Computed values

Crystal & Symmetry & Theory & Atomic volume [Å3/atom] & experiment \\
\hline
monoclinic Lu5YN6 & No. 12 & DFT (r2SCAN) & 13.5 & - \\
tetragonal VOCl & No. 87 & r2SCAN+U & 16.0 & VOCl (Pmmn): volume 16.44 Å³/atom (diffraction) \\
cubic NbRuP & No. 216 & hybrid DFT (HSE06) & 16.1 & - \\
orthorhombic Al9Sb5Te6 & No. 25 & r2SCAN+rVV10 & 32.9 & - \\
monoclinic Cs5NiO4 & No. 14 & r2SCAN+U & 26.0 & - \\
rhombohedral NaPbZrVO6 & No. 160 & DFT (r2SCAN) & 12.7 & - \\
monoclinic Be2SiS4 & No. 4 & r2SCAN+rVV10 & 17.1 & - \\
monoclinic Ra2SrMoO6 & No. 12 & r2SCAN+U & 16.3 & - \\
trigonal Sc6O5N & No. 164 & DFT-PBEsol & 10.8 & - \\
orthorhombic GeAsP & No. 55 & hybrid DFT (HSE06) & 24.2 & - \\
hexagonal AcP & No. 194 & DFT (r2SCAN) & 31.7 & - \\
hexagonal Hf2SnB & No. 194 & DFT (r2SCAN) & 18.6 & - \\
orthorhombic AuSi2AsP2 & No. 36 & HSEsol & 19.5 & - \\
Ca2Sb & I4/mmm & DFT (r2SCAN) & 31.6 & Ca2Sb (I4mm): volume 30.04 Å³/atom (diffraction) \\
trigonal Mg3B4H2 & No. 164 & vdW-DF3-opt2 & 10.1 & - \\
orthorhombic Ca2TaNbO4F2 & No. 57 & DFT (r2SCAN) & 12.7 & - \\